Simulation summary

At the rev-vdW-DF2 level, chromium phosphorus tetrasulfide [C2/m] shows a volume of 19.9 Å³ per atom. Experimentally, CrPS4 (C2) has a volume of 20.16 Å³/atom (diffraction).
According to SevenNet-l3i5 (machine-learned potential), ordered Rb₀.₅K₀.₅NbO₃ [P4/mmm] (-0.8% strain applied along the [001] axis) has a volume of 13.5 Å³ per atom.
At the PET-OMAD-S (machine-learned potential) level, MgGePBi [R3m] shows a volume of 25.3 Å³ per atom.
According to LDA, Sn₂Cd₂Ti₂Zr [Fmmm] has a volume of 19.3 Å³ per atom.
According to PET-MAD-S 1.6 (machine-learned potential), Si2GeN4 [P21/m] has a volume of 11.0 Å³ per atom.
According to PET-OMAD-S (machine-learned potential), Pt₃Zn₃SiSn [Amm2] has a volume of 15.2 Å³ per atom.
According to PBE+D3(BJ), sodium tetrachloroindate [R3̄m] (at a pressure of 1.5 GPa) has a volume of 23.1 Å³ per atom.
According to PBE, Co3NiSi4 [R3] (at 4 GPa) has a volume of 10.8 Å³ per atom.
At the r²SCAN level, CsRbSn2Br6 [P4/mmm] (+1% biaxial strain in the (100) plane) shows a volume of 40.3 Å³ per atom.
According to PET-OMAD-S+D3(BJ) (machine-learned potential), BaZrO3 [P4mm] (at 8 GPa) has a volume of 13.7 Å³ per atom. Experiment gives BaZrO3 (Pm-3m) at ambient pressure a volume of 14.73 Å³/atom (diffraction).
At the LAK level, La2Lu2Sn3 [P-6m2] (at 1.5 GPa) shows a volume of 38.0 Å³ per atom.
At the PBEsol level, PdNi3Si4 [Amm2] shows a volume of 12.0 Å³ per atom.